As measured, unstrained Bi3Se4 (R-3m) has a volume of 29.67 Å³/atom (diffraction).
Q: What does rev-vdW-DF2 give for Bi3Se4 [R-3m, rhombohedral] (-2% uniaxial strain parallel to [0001])?
A: The volume is 28.8 Å³ per atom.